Calculated properties

Within PET-OMat-S (machine-learned potential), YGa2Al3N6 in P3m1 is found to have a mean atomic volume of 12.2 Å3/atom.
LiBiTe2 in R3m was studied in PET-MAD-S 1.6 (machine-learned potential), where its mean atomic volume equals 38.0 Å3/atom.
V2SeP in P-6m2 was studied in DFT (PBEsol), where its mean atomic volume equals 13.9 Å3/atom.
Within SevenNet-l3i5 (machine-learned potential), ScPb2TaO6 in P4/mmm (Pmmm initial structure) is found to have a mean atomic volume of 13.8 Å3/atom.
Within MACE-MPA-0+D3(BJ) (machine-learned potential), BiSb3Se3Te3 in R3m is found to have a mean atomic volume of 29.4 Å3/atom.
CeRu2Si2 in I4/mmm ((001)-plane biaxial strain: -1.5%) was studied in DFT (PBEsol), where its mean atomic volume equals 16.3 Å3/atom. When unstrained CeRu2Si2 (I4/mmm) is measured, the volume is 17.15 Å³/atom (diffraction).
ordered CdSe0.5S0.5 in Pmn21 was studied in DFT (PBE), where its mean atomic volume equals 27.9 Å3/atom.
Within DFT-LDA, Cu2BiBr in P-6m2 is found to have a mean atomic volume of 19.1 Å3/atom.
Within MACE-MPA-0 (machine-learned potential), hcp Cu in P63/mmc (+2% biaxial strain in the (11-20) plane) is found to have a mean atomic volume of 12.3 Å3/atom. In experiments on unstrained Cu (Fm-3m), the volume is 11.81 Å³/atom (diffraction).
BaCuP in P63/mmc ([0001] axis strained uniaxially by -0.5%) was studied in vdW-DF, where its mean atomic volume equals 25.2 Å3/atom.
Within DFT (PBE), VReIr6 in P-6m2 is found to have a mean atomic volume of 14.3 Å3/atom.
lithium gallium disulfide in P-4m2 was studied in DFT (PBEsol), where its mean atomic volume equals 19.8 Å3/atom. In the lab, LiGaS2 (Pna21) shows a volume of 19.90 Å³/atom (diffraction).
Zr2NS in R-3m was studied in SevenNet-0 (machine-learned potential), where its mean atomic volume equals 15.3 Å3/atom.
Within DFT (PBEsol), In3P2As in Pmm2 ((001)-plane biaxial strain: -1%) is found to have a mean atomic volume of 26.1 Å3/atom.
YCo5 in P6/mmm was studied in AM05, where its mean atomic volume equals 13.1 Å3/atom. Experimentally, it has a volume of 14.02 Å³/atom (diffraction).
sellaite (magnesium difluoride) ((001)-plane biaxial strain: -1.2%) was studied in r²SCAN+D3(BJ), where its mean atomic volume equals 10.6 Å3/atom. In experiments on unstrained MgF2 (P42/mnm), the volume is 10.87 Å³/atom (diffraction).
Within DFT (PBE), K2TlSbBr6 in Fm-3m is found to have a mean atomic volume of 42.8 Å3/atom.
Within rigid-ion Morse (force field), MgZnO2 in I41/amd is found to have a mean atomic volume of 9.3 Å3/atom.
MgZn2O3 in P3m1 ((0001)-plane biaxial strain: -0.75%) was studied in vdW-DF-cx, where its mean atomic volume equals 12.0 Å3/atom.
Within PET-OMAD-S (machine-learned potential), MgInTe2I in P2/m is found to have a mean atomic volume of 31.4 Å3/atom.
Within AM05, Ag2CuTi in P4/mmm (at 16 gigapascals) is found to have a mean atomic volume of 14.2 Å3/atom.
Within r2SCAN meta-GGA, ZrTaNb2N4 in P3m1 ((0001)-plane biaxial strain: +2.4%) is found to have a mean atomic volume of 11.4 Å3/atom.
Within DFT (PBE), GeSiN2O in Cc ((001)-plane biaxial strain: -3%) is found to have a mean atomic volume of 12.5 Å3/atom.
Within MACE-MPA-0 (machine-learned potential), RhNiAl2 in P4/mmm (at 1.5 gigapascals) is found to have a mean atomic volume of 12.7 Å3/atom.